Computed values

Compound & Symmetry & System & Functional & Remark & Result & experiment \\
\hline
B2 VRu & Pm-3m & - & OFR2 & - & volume 13 Å³/atom & volume 13.50 Å³/atom (diffraction) \\
Al2 La1 Mg1 Pt2 & P-3m1 & - & DFT (PBEsol) & - & bulk modulus 103 GPa & - \\
Hg1 Se1 & Pnma & (100) biaxial strain, ε = -2.25% & PET-OMAD-S+D3(BJ) (machine-learned potential) & doubtful: it relaxed to a cell whose proportions differ from the given one's by over 8% & lowest optical phonon at the zone centre (negative if imaginary) 21.90 cm⁻¹ & - \\
As2 W1 & C2/m & (001) biaxial strain, ε = +0.5% & r2SCAN meta-GGA & - & longest distance from As to its first shell of neighbours 2.975 Å; strain normal to the (001) plane -0.314 % & - \\
CdI2-type NiO2 & - & uniaxial strain ε = -0.75% along [1-100] & DSH & - & computed band gap 2.5 eV & - \\
Ga1 Mn1 Ru2 & Fm-3m & keeping the Co2MnGa lattice & DFT (PBEsol) & - & net magnetic moment 0.5 μB/atom & - \\
Li4 N6 Si1 Sn1 Sr3 & Cm & - & MS0 & - & formation energy -0.7 eV/atom & - \\
Hg3 Mg1 S3 Te1 & Pmn21 & keeping the CdHg3S3Te lattice & HSEsol & - & computed band gap 1.1 eV & - \\
C54 TiSi2 & Fddd & - & HSE06 hybrid DFT & - & volume 14 Å³/atom & volume 14.14 Å³/atom (diffraction) \\
AuSb & I4/mmm & - & r2SCAN meta-GGA & - & resistivity times mean free path, ρλ (in the basal plane) 8.069 10⁻¹⁶ Ω m² & - \\
Al4 As4 Cd1 Te1 & R3m & - & PET-OMAD-S (machine-learned potential) & - & shear modulus (Hill average) 27.22 GPa; Young's modulus (Hill average) 71.02 GPa; elastic constant C11 103.8 GPa; elastic constant C12 39.23 GPa; elastic constant C13 35.24 GPa; elastic constant C33 118.3 GPa & - \\
Ag1 Al1 Mg2 Se4 & I-42m & - & DFT-LDA & - & volume 24 Å³/atom & - \\